Simulation summary

α-P3N5 (C2/c) by r2SCAN → cell volume per atom 12.3 Å³ per atom; vs measured: P3N5 (Imm2): volume = 9.25 Å³/atom (diffraction)
Cs2TiS3 (Cmcm) by rev-vdW-DF2 → cell volume per atom 30.6 Å³ per atom
V2RuSi6 (Cccm) by r2SCAN → cell volume per atom 12.5 Å³ per atom
Al4SiC2 (P3m1) by r2SCAN → cell volume per atom 13.4 Å³ per atom
Fe3Zn3As4 (Pmmn) by r²SCAN+rVV10 → cell volume per atom 18.5 Å³ per atom
Ga2Ge (P4/mmm) by r2SCAN → cell volume per atom 19.1 Å³ per atom
ZrBe4C3 (R-3m) by r2SCAN → cell volume per atom 8.4 Å³ per atom
LaY3H6 (R-3m) by r²SCANh → cell volume per atom 14.4 Å³ per atom
Fe3NiN (Pm-3m) by r2SCAN → cell volume per atom 10.7 Å³ per atom
HgGa6SnAs8 (F-43m) by r²SCAN+rVV10 → cell volume per atom 23.9 Å³ per atom
MnRhBe2 (Fm-3m) by r2SCAN → cell volume per atom 10.6 Å³ per atom
TiW2O6 (P21/c) by r²SCAN+U → cell volume per atom 11.3 Å³ per atom
Ti2WO6 (Pnnm) by r²SCAN+U → cell volume per atom 10.9 Å³ per atom
AlTiN (R3m) by r2SCAN → cell volume per atom 12.4 Å³ per atom
SrLa2MnO6 (C2/c) by r²SCAN+U → cell volume per atom 14.6 Å³ per atom
Mn2PdAl (I4/mmm) by r2SCAN → cell volume per atom 14.9 Å³ per atom